Calculated properties

With vdW-DF3-opt1, we obtain for MgPb₂HgSe₄ in I4̄2m (remark: doubtful: it includes the strain energy of another functional's geometry) a ΔEf of -0.5 eV atom⁻¹. Calculations on TaW4Al6 in Amm2 with MS-PBEl yield an average DOS within approximately ±0.4 eV of the Fermi level of 0.504 states/eV per atom. Calculations on a gamma-CuI(110) slab in F4̄3m (t_film = 12.6 Å) with rVV10 (remark: doubtful: it includes the strain energy of another functional's geometry) yield a surface energy σ of 0.3 J/m². With WC, we obtain for Br substituting for Se (next to 3 Ta) in a sheet of VTaCSe2 (25% Br) an average DOS within approximately ±0.4 eV of the Fermi level of 0.375 states/eV per atom. Calculations on a freestanding sheet of In₃GaTeSe₃ in Pm (layer count 1) with r2SCAN+rVV10 yield a calculated energy band gap of 2.0 eV. Calculations on a neutral In-on-La antisite defect (InLa) (14-fold site) in La₁₀In₃Sb₃ in P6̄2m (simulation box of 32 atoms) with r2SCAN meta-GGA yield an average displacement of first-nearest-neighbor atoms away from the defect site of -0.036 angstrom and a maximum host-atom displacement of 0.441 angstrom. Calculations on AgBS₂ in I4̄2d with MACE-MPA-0 (machine-learned potential) yield an elastic stiffness constant C44 of 15.17 GPa, a highest zone-center phonon frequency of the computed cell of 545.0 cm⁻¹, a Hill-averaged Poisson ratio of 0.386, a longitudinal wave speed cL in a polycrystal of 4.891 km s⁻¹, a S-wave velocity of the polycrystalline material of 2.107 km s⁻¹ and a θD from the mean sound velocity of 280.2 K. Calculations on a neutral Po-on-Cu antisite defect (PoCu) in Ra₂CuPoO₆ in Fm3̄m (simulation box of 40 atoms) with HSE06 hybrid DFT yield an average DOS within approximately ±0.4 eV of the Fermi level of 0.105 states/eV per atom. Calculations on a neutral interstitial H atom (Hᵢ) in ScHfPt₆ in P4/mmm (simulation box of 32 atoms) with DFT (PBEsol) yield a maximum host-atom displacement of 0.055 angstrom. With DFT-LDA, we obtain for a Ca₂YZn₃(110) slab in P4/mmm (t_film = 5.0 Å) a calculated energy band gap of 0.0 eV. With r2SCAN+D3(BJ)-ATM, we obtain for As substituting for P (AsP) (next to 6 Rh and 3 Ti) in TiRhP in P31m (1 out of 9) an average DOS within approximately ±0.4 eV of the Fermi level of 0.600 states/eV per atom. With SevenNet-l3i5 (machine-learned potential), we obtain for Mn substituting for Mg (MnMg) (13-fold site) in Mg₆YAg₄ in P6̄m2 (1 out of 18) a substitution energy of 1.1 eV. Calculations on N substituting for O (NO) in BaIn₂O₄ in I4₁/amd (1 out of 16) with DD-r2SCANH yield a calculated widest band gap in the vicinity of the Fermi level of 3.216 eV, a calculated HOMO-LUMO gap of 3.216 eV, a total spin moment ms of the cell of 1 μB and a maximum atom-resolved spin moment of 0.612 μB. When undoped BaIn2O4 (monoclinic, P21/c) is measured, the band gap is 2.8 eV (powder, diffuse reflectance). With HSE06 hybrid DFT, we obtain for the (100) surface of NbNiSi2 in P4/nmm (3.5 Å film) a maximum atom-resolved spin moment of 0.024 μB. Calculations on a ZrNi₂Al₅(100) slab in I4/mmm (t_film = 6.0 Å) with DFT (PBEsol) (remark: doubtful: the k-mesh, or the interpolation on it, may be too coarse) yield a vacuum work function of 4.4 eV. Calculations on a Mg₂AuAg(110) slab in Fm3̄m (t_film = 13.9 Å) with HSE06 hybrid DFT yield a calculated energy band gap of 0.0 eV. With v2-sregTM, we obtain for a SrPt₂Ge(112̄0) slab in P6₃/mmc (t_film = 10.8 Å) (remark: doubtful) an average DOS within approximately ±0.2 eV of the Fermi level of 0.408 states/eV per atom. Calculations on the (010) surface of MgCd5Te6 in Cm (6.9 Å film) with HSE06 hybrid DFT yield a valence band maximum below the vacuum level of 5.9 eV. With HSE06 hybrid DFT, we obtain for a neutral Y monovacancy (VY) in Mg₂YPd₃ in P4/mmm (simulation box of 24 atoms) an average DOS within approximately ±0.4 eV of the Fermi level of 0.352 states/eV per atom. Calculations on a neutral Fe-on-Nb antisite defect (FeNb) in Nb₂Fe in I4/mmm (Nb-rich environment, 27 atoms per supercell) with r2SCAN meta-GGA yield an E_f of 0.1 eV. With r2SCAN meta-GGA, we obtain for a freestanding sheet of HfZr₂Se₂Te₄ in Cm (2-layer) an average DOS within approximately ±0.2 eV of the Fermi level of 0.138 states/eV per atom. Calculations on Sb substituting for Mo in TiMo2TaS8 in P-6m2 (1 in 6) with r2SCAN+rVV10 yield a substitution energy of 4.8 eV. With r2SCAN meta-GGA, we obtain for Hg₄S₂SeTe in I4̄2m a calculated HOMO-LUMO gap of 0.000 eV. Calculations on Na₂CrMoO₄ in P2/m with r2SCAN+rVV10 yield an average DOS within approximately ±0.4 eV of the Fermi level of 0.088 states/eV per atom, a spin polarization near the Fermi level of -29.83 % and a maximum atom-resolved spin moment of 2.652 μB. Calculations on a Mg₂Ir₃Sb(101̄0) slab in P3̄m1 (t_film = 15.3 Å) with HISS yield a vacuum work function of 4.3 eV. Calculations on a Co₃Ni(100) slab in I4/mmm (t_film = 3.5 Å) with DFT (PBEsol) yield a magnetic moment per atom of 1.5 μB/atom. With DFT (PBEsol), we obtain for In substituting for Zn (site 2 of 2) in Cd2Zn3S5 in C2 (1 in 9) a substitution energy of 1.6 eV. Calculations on Sn substituting for Ge (SnGe) in CaRh₆Ge₃Sb in P6̄m2 (1 out of 9) with PET-OMat-S (machine-learned potential) yield a substitution energy of 0.5 eV. Calculations on a L12 NbRu₃(311) slab (t_film = 7.0 Å) with DFT-LDA (remark: doubtful: it includes the strain energy of another functional's geometry) yield a surface energy σ of 3.4 J/m². With DFT-LDA, we obtain for a neutral Al monovacancy (VAl) (site 5 of 5) in InAl₅Sb₆ in Pm (24-site supercell, all Δμ = 0 relative to the elemental phases) (remark: doubtful) an E_f of 2.5 eV. With vdW-DF2, we obtain for a MgCuP(112̄0) slab in P6₃mc (t_film = 3.9 Å) a valence band maximum below the vacuum level of 4.5 eV. With HSE06 hybrid DFT, we obtain for an In₄GaAs₅(100) slab in I4̄m2 (t_film = 6.4 Å) a valence band maximum below the vacuum level of 5.3 eV.